DFT results

crystal; symmetry; system; functional; remark; result; experimental value
Co3Si; P63/mmc, No. 194; +2.4% uniaxial deformation along [0001]; PET-MAD-S 1.6 (machine-learned potential); -; lowest ω_opt(Γ) (< 0 if imaginary) 77.00 cm⁻¹; -
Ga2In3N8Sc3; P2/m, No. 10; -; PBEsol; -; "polycrystalline shear modulus in the Voigt-Reuss-Hill approximation 102.8 GPa; Young's modulus E in the Hill approximation 263.1 GPa; polycrystalline Poisson's ratio ν (Hill average) 0.280; longitudinal sound speed in the polycrystalline material 7.069 km s⁻¹; transverse acoustic velocity vT in polycrystalline form 3.910 km s⁻¹"; -
F3Ti; Pm-3m, No. 221; -; r²SCAN; -; "length of lattice vector a 3.911 Å; D_calc 2.910 g/cm³; average nearest-neighbor distance ⟨dNN⟩ 1.956 Å"; F3Ti (R-3c): density = 3 g/cm³ (powder)
Co2GaZn; Fm-3m, No. 225; -; rev-vdW-DF2; -; volume per atom 12 Å3/atom; -
AlH4Na; Cmcm, No. 63; -; GAM; -; K0 13 GPa; -
Si6TaTi2; C222, No. 21; -; PBEsol; -; electrical resistivity at 300 K 12 uOhm cm; -
AlBGa2P4; P3m1, No. 156; (10-10) biaxial strain, ε = +1.5%; r²SCAN; -; calculated minimum vertical band gap 0.868 eV; -
cubic GeSe; -; -; SCAN; -; volume per atom 22 Å3/atom; GeSe (Pnma): volume = 22.57 Å³/atom (diffraction)
Al3GaO12Sc4; P-1, No. 2; -; r²SCAN; -; "lowest ω_opt(Γ) (< 0 if imaginary) 136.1 cm⁻¹; orientationally averaged electronic relative permittivity εr,∞ 4.196; polarization-averaged long-wavelength refractive index 2.049"; -
AsInRu; P-62m, No. 189; -; TM; -; density of states within about 0.2 eV of the Fermi energy 0.663 states/eV per atom; -
Ag2PbS4Zn; I-4, No. 82; -; HSE06; -; calculated band gap Eg 0.8 eV; -
shcherbinaite (O5V2); -; +3% uniaxial deformation along [010]; PBEsol; without LO-TO splitting; maximum zone-center phonon frequency (no LO-TO splitting) 1009 cm⁻¹; unstrained O5V2 (layered O5V2 (PDF 41-1426), Pmmn): highest zone-centre phonon = 996 cm⁻¹ (powder, operando Raman spectroscopy)